Simulation summary

## hcp Sn (P6_3/mmc), (0001) surface, d_slab = 10.6 Å
DFT-PBEsol results
density of states N(E) averaged over approximately E_F ± 0.2 eV: 0.604 states/eV per atom

## orthorhombic IrV, (100) surface, d_slab = 8.6 Å
HSE12s results
density of states N(E) averaged over approximately E_F ± 0.2 eV: 0.697 states/eV per atom

## CrB-type PtNd
hybrid DFT (HSE06) results
density of states N(E) averaged over approximately E_F ± 0.2 eV: 0.598 states/eV per atom
near-E_F spin polarization: 11.75 %
maximum local spin moment: 3.052 μ_B
experiment: ordered moment = 2.34 μB (polycrystal, for Nd, 4.2 K, neutron diffraction)

## Nb3Ta10 (P-1), (010) surface, d_slab = 16.2 Å
DFT-PBEsol results
density of states N(E) averaged over approximately E_F ± 0.2 eV: 1.301 states/eV per atom

## MoTi4 (P2_1/m), (010) surface, d_slab = 6.5 Å
hybrid DFT (HSE06) results
density of states N(E) averaged over approximately E_F ± 0.2 eV: 1.116 states/eV per atom

## LaZnAl (C2/m), (110) surface, 7.9 Å film
DFT (r2SCAN) results
density of states N(E) averaged over approximately E_F ± 0.2 eV: 0.746 states/eV per atom

## Cu5Au (Cmmm), (100) surface, d_slab = 9.2 Å
DFT (r2SCAN) results
remark: doubtful: the k-mesh, or the interpolation on it, may be too coarse
density of states N(E) averaged over approximately E_F ± 0.2 eV: 0.405 states/eV per atom

## Heusler GaCo2Ta, (110) surface, d_slab = 6.2 Å
hybrid DFT (HSE06) results
density of states N(E) averaged over approximately E_F ± 0.2 eV: 0.415 states/eV per atom
near-E_F spin polarization: 26.32 %

## Ga2IrSc (Cmcm), (110) surface, d_slab = 11.5 Å
r²SCAN+rVV10 results
density of states N(E) averaged over approximately E_F ± 0.2 eV: 0.459 states/eV per atom

## BaSr (P-3m1), (10-10) surface, 11.0 Å film
DFT (r2SCAN) results
remark: doubtful
density of states N(E) averaged over approximately E_F ± 0.2 eV: 1.719 states/eV per atom

## Rh3Ta2 (Fdd2), (010) surface, d_slab = 9.8 Å
DFT-PBEsol results
density of states N(E) averaged over approximately E_F ± 0.2 eV: 0.953 states/eV per atom

## Pb2U (Cmmm), (100) surface, d_slab = 6.7 Å
DFT (r2SCAN) results
density of states N(E) averaged over approximately E_F ± 0.2 eV: 1.101 states/eV per atom
near-E_F spin polarization: 3.39 %
maximum local spin moment: 2.242 μ_B